{"formula": "Ag5PS4Cl2", "sg": "Amm2", "xc": "DFT (PBEsol)", "cell parameter a [Å]": 7.307, "unit cell dimension b [Å]": 11.10, "c [Å]": 6.069, "mass per unit volume [g/cm^3]": 5.190, "nearest-neighbor distance averaged over all atoms [Å]": 2.321, "mean interatomic distance between chlorine and its 5 nearest neighbouring atoms [Å]": 2.745, "experiment": "a = 7.409, b = 11.143, c = 6.258 Å (diffraction, on the paper's own axes)"}
{"formula": "orthorhombic PtPdGeSi", "sg": "Pmn2_1, No. 31", "case": "(100) face, thickness t = 5.3 Å", "xc": "DFT (PBE)", "remark": "doubtful: it includes the strain energy of another functional's geometry", "surface energy σ [J m⁻²]": 1.4}
{"formula": "hexagonal NbWS4", "sg": "P-6m2, No. 187", "case": "vanadium on the niobium site, on 1 of 4 sublattice sites", "xc": "PBE+rVV10L", "remark": "doubtful", "net spin magnetic moment per cell [Bohr magnetons]": 1.643}
{"formula": "trigonal Al2NP", "sg": "P3m1, No. 156", "case": "(11-20) face, thickness t = 6.9 Å", "xc": "DFT (PBEsol)", "electron affinity (EA) [eV]": 3.8}
{"formula": "rhombohedral Li2RhPtGa4", "sg": "R-3m, No. 166", "xc": "PET-MAD-S 1.6 (machine-learned potential)", "E_f [eV/atom]": -0.6}
{"formula": "pyrite-type SnO2", "sg": "Pa-3", "xc": "GW (G0W0@PBE)", "computed VBM–CBM gap [eV]": 1.7, "experiment": "SnO2 (rutile, P42/mnm): band gap = 3.5 eV"}
{"formula": "orthorhombic Fe2PtNi", "sg": "Pmmm, No. 47", "case": "(110) face, thickness t = 4.2 Å", "xc": "EAM (force field)", "surface energy σ [J m⁻²]": 2.1}
{"formula": "TaW3S6Te2", "sg": "P3m1", "case": "Sb substituting for Te (next to 3 Ta), 1 in 6", "xc": "PBE+D3(BJ)", "cell parameter a [Å]": 3.219, "c [Å]": 25.41, "average of the 3 shortest interatomic distances from the doping site [Å]": 3.007, "relative change in mean atomic volume [%]": -0.255}
{"formula": "monoclinic Cu3In2AlO6", "sg": "C2/m, No. 12", "xc": "MACE-MPA-0+D3(BJ) (machine-learned potential)", "average volume per atom [Å3/atom]": 13}
{"formula": "tetragonal Mn2CoNi", "sg": "P4/mmm, No. 123", "case": "(110) face, thickness t = 8.1 Å", "xc": "DFT (PBEsol)", "DOS near E_F (about ±0.2 eV) [states/eV per atom]": 1.122, "spin polarisation near the Fermi level [%]": 38.88, "maximum atom-resolved spin moment [Bohr magnetons]": 3.452}
{"formula": "rhombohedral ZnGeHfSnO6", "sg": "R3, No. 146", "xc": "DFT (PBE)", "computed VBM–CBM gap [eV]": 2.0}
{"formula": "ScHgGaO4", "sg": "R3m", "case": "(11-20) surface, 8.3 Å film", "xc": "hybrid DFT (HSE06)", "computed VBM–CBM gap [eV]": 2.9}